Calculated properties

[DFT-HSE06] NiNb2O6 (space group P42/mnm, No. 136): atomic volume = 11.2 Å3/atom; vs expt.: NiNb2O6 (Pbcn): volume = 11.16 Å³/atom (diffraction)
[MACE-MPA-0 (machine-learned potential)] FeCo3Pt (space group P21/m, No. 11): atomic volume = 12.3 Å3/atom
[BEEF-vdW] BaAl2SnO6 (space group P4/mmm, No. 123), at 8 GPa: atomic volume = 10.7 Å3/atom
[MACE-MPA-0 (machine-learned potential)] BaCdS2O8 (space group R-3): atomic volume = 14.3 Å3/atom
[DFT-HSE06] Al2STe2 (space group Imm2, No. 44): atomic volume = 29.7 Å3/atom
[DFT-PBEsol] Mg3Nb6O11 (space group P-3m1, No. 164), +0.75% biaxial strain in the (10-10) plane: atomic volume = 11.8 Å3/atom; vs expt.: unstrained Mg3Nb6O11 (P-3m1): volume = 11.80 Å³/atom (diffraction)
[DFT-r2SCAN] Zr2PdMn3Al2 (space group P3m1, No. 156) (remark: doubtful): atomic volume = 17.4 Å3/atom
[PET-OMat-S (machine-learned potential)] cubic Laves phase PuRh2: atomic volume = 17.5 Å3/atom; vs expt.: volume = 17.49 Å³/atom (diffraction)
[PET-OMat-S (machine-learned potential)] La3Ni2S6 (space group I4/mmm, No. 139), -2.4% biaxial strain in the (001) plane: atomic volume = 21.1 Å3/atom
[DFT (LDA)] SnS2 (space group R-3m, No. 166): atomic volume = 22.4 Å3/atom
[PET-MAD-S 1.6+D3(BJ) (machine-learned potential)] GaAl3BAs5 (space group R3m), R3m order with 14% unlike pairs: atomic volume = 20.7 Å3/atom
[DFT-PBEsol] CdZnO2 (space group Pmmn): atomic volume = 11.4 Å3/atom